crystal & space group & system & measured & functional & calculated band gap [eV] \\
\hline
3R-MoS2 & R3m & +3% uniaxial strain along [0001], other dimensions held & - & HSE06+D3(BJ) & 1.57 \\
tetragonal AlHg$_{3}$La & I4mm & on the lattice of LaZn3Al & - & DFT-HSE06 & 0.00 \\
Ruddlesden-Popper Ba2PbO4 & I4/mmm & - & band gap = 1.45 eV (powder, diffuse reflectance) & DFT-HSE06 & 2.43 \\
orthorhombic ZrHf$_{2}$N & Cmmm & - & - & optB88-vdW & 0.00 \\
Mg6NiPtPd4 & I4/mmm & +1.6% uniaxial strain along [001] & - & DFT-HSE06 & 0.00 \\
trigonal V$_{2}$C & P$\bar{3}$1m & - & VC0.5 (alloy, orthorhombic, Pbcn): band gap = 0 eV (a metal, no gap) & AM05 & 0.00 \\
rhombohedral ordered Sc$_{0.5}$In$_{0.5}$N & R$\bar{3}$m & at 5 GPa & - & DSH & 3.39 \\
ScCu3Ga2O6 & P-3m1 & on the lattice of ScCu3In2O6 & - & HISS & 2.42 \\
rhombohedral BiLi$_{2}$CsBr$_{6}$ & R$\bar{3}$ & - & - & DFT-r2SCAN & 3.79 \\
orthorhombic ZnHgBeTe$_{3}$ & Imm2 & - & - & DSH & 1.89 \\
orthorhombic AuKS & Pnma & - & - & HSE12 & 3.33 \\
orthorhombic SnBa$_{3}$S$_{4}$ & Pmm2 & at 6 GPa & - & PBEsol+D3(BJ) & 0.93 \\
trigonal ordered In$_{0.25}$Al$_{0.75}$N & P3m1 & - & - & PBEsol+D3(BJ) & 1.38 \\
tetragonal SnB$_{2}$Se$_{4}$ & I422 & - & - & B3LYP & 2.77 \\
D022-GaMn$_{3}$ & - & -1% uniaxial strain along [001] & unstrained GaMn3 (tetragonal DO22, I4/mmm): band gap = 0 eV (a metal, no gap) & WC & 0.00 \\
rhombohedral WHfAg$_{2}$O$_{6}$ & R$\bar{3}$ & on the lattice of Na2HfWO6 & - & DFT-HSE06 & 3.06 \\